Computed values

We ran r2SCAN+rVV10 on ikunolite (Bi4S3) [R-3m] and found that its net moment is 0.00 μB/atom.
When the (114) surface of Ca4SnS5 [I4/mmm] is calculated with r2SCAN+rVV10, the surface energy is 0.66 J/m2.
We ran HSE06 with independent particles, at long wavelengths on Ca5(BO3)3F [Cm] (wavelength: 589) and found that its long-wave refractive index by independent particles on HSE06's bands is 1.62 and its long-wave birefringence by independent particles on HSE06's bands is 0.039. Measurements on it find a size of the birefringence of 0.053 (single crystal, at 589 nm).
We ran DFT-HSE06 on LiGeSbTe3 [P3m1] and found that its computed least direct gap is 1.19 eV.
We ran r2SCAN+rVV10 on La2CCl [R-3m] and found that its computed band gap is 0.00 eV.
When SeOF2 [Pca21] is calculated with DFT-HSE06, the computed band gap is 5.50 eV.
When Th5Si6 [Cmmm] is calculated with DFT-r2SCAN, the energy of formation is -0.69 eV/atom.
When the (011) surface of Ti5ON4 [Immm] is calculated with DFT-r2SCAN, the work function is 3.14 eV.
When MnCoAl5 [Cmcm] is calculated with DFT-PBEsol, the energy of formation is -0.34 eV/atom.
We ran DFT-r2SCAN on Ti4AlGe6Si [Pmm2] and found that its density is 6.01 g/cm³, its energy above competing phases is 29 meV/atom, its cohesive energy is 4.64 eV/atom and its states at Fermi level is 0.25 per eV per atom.
We ran evGW0 from r2SCAN on C4H6O3N2 [P2_12_12_1] and found that its least direct gap by evGW0 is 7.35 eV.
When Li4TiS4 [I-42m] is calculated with DFT-r2SCAN, the energy of formation is -1.50 eV/atom.
When Mg3Ag7Hg2 [P4/mmm] is calculated with DFT-r2SCAN, the energy of formation is -0.09 eV/atom.
When YZr3N4 [Pm-3m] is calculated with DFT-r2SCAN, the net moment is 0.00 μB/atom.
When Ti2V2C3 [R-3m] is calculated with DFT-r2SCAN, the net moment is 0.00 μB/atom.
We ran DFT-r2SCAN on AgCu2SbS4 [I-42m] and found that its net moment is 0.00 μB/atom.
We ran AFQMC on cohesion (with the RPA's size correction) on ZnAlON [Pmn2_1] and found that its cohesive energy by AFQMC is 4.878 eV per atom and its share of the cohesive energy that comes from correlation is 36 %.
We ran DFT-r2SCAN on Mn2Pd3 [I4/mmm] and found that its volume is 14.8 Å³/atom.
We ran AFQMC on cohesion (against r2SCAN) on Mg2SeS [P-4m2] and found that its correction by AFQMC to the cohesive energy is 0.01 eV per atom.
We ran r2SCAN+rVV10 on NiPSe3 [C2/m] and found that its volume is 21.5 Å³/atom.
We ran DFT-r2SCAN on orthorhombic perovskite CaTiO3 and found that its bulk modulus is 191 GPa. Measurements on CaTiO3 (Pnma) find a bulk modulus of 177 GPa (perovskite, adiabatic).
When SrNi4O8 [R-3m] is calculated with r2SCAN+U, the shear modulus is 53 GPa and the Young's modulus is 135 GPa.
We ran DFT-r2SCAN on Ti2CuGa [P4/mmm] and found that its volume is 14.9 Å³/atom.
We ran DFT-r2SCAN on ErNi3Si [I4mm] and found that its density is 8.79 g/cm³, its energy above competing phases is 67 meV/atom and its states at Fermi level is 0.53 per eV per atom.
We ran the RPA on formation and cohesion (on r2SCAN's orbitals) on As2TeSe2 [C2/m] and found that its cohesive energy by the RPA is 2.60 eV per atom.
When Sr2PbO4 [Pbam] is calculated with r2SCAN+rVV10, the computed band gap is 1.84 eV. Experiment gives it a band gap of 1.75 eV (orthorhombic Pbam, powder, 300 K, UV-Vis diffuse reflectance).
When the (100) surface of spinel Ni2GeO4 is calculated with r2SCAN+U, the ionization energy is 6.97 eV.
When Bi2O2Te [I4/mmm] is calculated with DFT-r2SCAN, the shear modulus is 35 GPa and the Young's modulus is 92 GPa.
When Zr5Co [Cmcm] is calculated with DFT-r2SCAN, the shear modulus is 40 GPa and the Young's modulus is 106 GPa.
We ran DFT-HSE06 on Mg2CdZnS4 [Pmn2_1] and found that its computed band gap is 3.59 eV.
We ran PBEsol+DMFT at 600 K with a fixed double counting on Cr3AlC2 [P6_3/mmc] and found that its magnetic ions' share of the states at the poorer edge of the gap by DMFT, taken as 0 if there is no gap or a wide band sets it is 0.00 %.
We ran derived from the RPA on the spins' coupling (on r2SCAN+U's orbitals) on CdCrO(PO4) [C2/c] and found that its lead of the best antiparallel order over parallel spins by the RPA is 30 meV per magnetic atom.